{"compound": "corundum-type Ga2O3", "method": "DFT-r2SCAN", "K_0 [GPa]": 235, "measured": "bulk modulus = 220 GPa (powder, synchrotron X-ray diffraction in a diamond-anvil cell)"}
{"compound": "IrAu", "space_group": "Pm-3m", "method": "DFT-PBE", "near-Fermi-level density of states (DOS, window half-width ≈ 0.2 eV) [states/eV per atom]": 1.557, "Fermi velocity averaged over the Fermi surface [10⁵ m/s]": 3.664, "direction-averaged Drude plasma frequency [eV]": 7.377, "⟨ρλ⟩ (orientational average) [10⁻¹⁶ Ω m²]": 4.852}
{"compound": "PdPtNi6", "space_group": "Pmm2", "system": "spins ferromagnetic", "method": "DFT (LDA)", "net magnetic moment μ [μ_B/atom]": 0.57}
{"compound": "Y4Hf3MnO14", "space_group": "R-3m", "method": "DFT-r2SCAN", "net magnetic moment μ [μ_B/atom]": 0.14}
{"compound": "ordered SbOCl0.5Br0.5", "system": "sheet, +2.4% uniaxial strain in its plane, at right angles to a shortest lattice vector", "method": "DFT (LDA)", "reciprocal of the direction-averaged inverse hole effective mass [m_e]": 0.642}
{"compound": "Li2PtSb", "space_group": "F-43m", "method": "DFT (LDA)", "average volume per atom [Å³ per atom]": 15.0}
{"compound": "ZnO", "space_group": "F-43m", "system": "-1.5% biaxial strain in the (111) plane", "method": "DFT-PBE", "average volume per atom [Å³ per atom]": 12.0, "measured": "unstrained ZnO (P63mc): volume = 11.80 Å³/atom (diffraction)"}
{"compound": "TiW2NbO8", "space_group": "P2/m", "system": "+3% biaxial strain in the (010) plane", "method": "DFT-PBE", "theoretical energy band gap [eV]": 0.00}
{"compound": "alpha-quartz SiO2", "method": "DFT-PBEsol", "conduction-band effective mass [m_e]": 0.50, "measured": "SiO2 (amorphous): electron mass = 0.5 m_e (film, tunnelling effective mass, thermally grown thin oxide, Fowler-Nordheim tunnelling)"}
{"compound": "B2 NiAl", "space_group": "Pm-3m", "method": "PET-OMAD-S (machine-learned potential)", "longitudinal acoustic velocity (polycrystalline average) [km s⁻¹]": 6.262, "shear sound speed (polycrystalline) [km s⁻¹]": 3.186, "Debye temperature Θ_D from the average sound velocity [K]": 467.8}
{"compound": "Ba3ZrTi2O9", "space_group": "Amm2", "system": "+1% biaxial strain in the (100) plane", "method": "DFT-PBE", "cell parameter a [Å]": 12.04, "cell length b [Å]": 5.966, "c [Å]": 6.021, "ρ [g/cm3]": 5.705, "nearest-neighbor distance averaged over all atoms [Å]": 2.114, "shortest Ba nearest-neighbour distance [Å]": 2.782}
{"compound": "GaAlP2", "space_group": "P-4m2", "method": "GFN1-xTB (tight binding)", "lowest zone-center optical phonon frequency (negative if imaginary) [cm^-1]": 83.41}